Simulation summary

With PBEsol, we obtain for rhombohedral Ti3NbC2N2 [No. 166] (under 3 GPa) a calculated Eg of 0.00 eV.

With rSCAN, we obtain for monoclinic tantalum diarsenide [No. 12] (-2% isotropic strain within the (001) plane) a calculated Eg of 0.00 eV.

With PBEsol, we obtain for trigonal sodium molybdenum fluoride (Na2MoF6) [No. 162] (+1.5% isotropic strain within the (10-10) plane) a calculated Eg of 0.00 eV.

Calculations on tetragonal cesium copper tribromide [No. 139] with vdW-DF-C09 yield a calculated Eg of 0.36 eV. In experiments on CsCuBr3 (orthorhombic, face-sharing octahedral dimers, C2221), the band gap is 1.8 eV (powder, 300 K, diffuse reflectance UV-Vis).

Calculations on tetragonal strontium ruthenium zirconium oxide (Sr2RuZrO6) [No. 123] with HSE06 yield a calculated Eg of 0.00 eV.

Calculations on monoclinic C6Br6 [No. 14] (at the lattice parameters of C6I6) with GW (G0W0 from r²SCAN) yield a calculated Eg of 5.29 eV.

With GW (G0W0 from r²SCAN), we obtain for orthorhombic scandium(III) oxide [No. 61] (+2.4% isotropic strain within the (100) plane) a calculated Eg of 6.21 eV. Experimentally, unstrained Sc2O3 (Ia-3) has a band gap of 6.0 eV (approximate).

Calculations on orthorhombic Hf-Zr-Ga-Bi compound Hf4Zr2GaBi2 [No. 38] with HSE06 yield a calculated Eg of 0.00 eV.

Calculations on triclinic C2H8ClNOPb [No. 2] with evGW0@PBEsol yield a calculated Eg of 4.52 eV.

With PBEsol+DMFT, we obtain for ScMnPt4 [F-43m] a calculated Eg of 0.00 eV.

Calculations on monoclinic vanadium molybdenum platinum sulfide (VMo2PtS8) [No. 10] with rev-vdW-DF2 yield a calculated Eg of 0.00 eV.

Calculations on Ag2NiCu2Al5 [Cm] with HSEsol yield a calculated Eg of 0.00 eV.

Calculations on monoclinic CH6N4O4 [No. 14] (under 6 GPa) with HSE06+D3 yield a calculated Eg of 3.30 eV.

With r²SCAN-L, we obtain for orthorhombic In2Al2NAs3 [No. 38] (under +6.75% shear between [100] and [001]) a calculated Eg of 0.00 eV.

With HSE06, we obtain for trigonal mercury lead sulfide (HgPbS) [No. 156] (at the lattice parameters of HgGeS) a calculated Eg of 0.16 eV.

With HSE06, we obtain for rhombohedral Pb7S2SeTe4 [No. 160] a calculated Eg of 0.93 eV.

Calculations on EuGe2-type barium disilicide (+1.5% isotropic strain within the (11-20) plane) with HSE06 yield a calculated Eg of 0.00 eV. In experiments on unstrained BaSi2 (phase not stated), the band gap is 1.3 eV (indirect, approximate).

With LDA, we obtain for orthorhombic Ta-Rh-Co-Pt compound TaRhCoPt [No. 47] (-0.5% axial strain in the [001] direction) a calculated Eg of 0.00 eV.

Calculations on BaNiTe2O8 [R-3] with PBEsol+DMFT yield a calculated Eg of 2.58 eV.

With mTASK, we obtain for monoclinic C6H14N8NiO2 [No. 14] (under 4 GPa) a calculated Eg of 1.90 eV.

With HSE06, we obtain for rhombohedral Ag-Zn-In compound AgZnIn2 [No. 166] (+1.2% isotropic strain within the (0001) plane) a calculated Eg of 0.00 eV.

Calculations on trigonal TiSn3SSe7 [No. 156] (+1.5% isotropic strain within the (0001) plane) with rVV10 yield a calculated Eg of 0.00 eV.

Calculations on trigonal B4P3As [No. 156] (under +3.6% shear between [11-20] and [1-100]) with GLLB-SC yield a calculated Eg of 0.71 eV.

Calculations on Mg4Sn3 [Immm] (+1.8% shear strain between [100] and [010]) with r²SCAN+SOC yield a calculated Eg of 0.00 eV.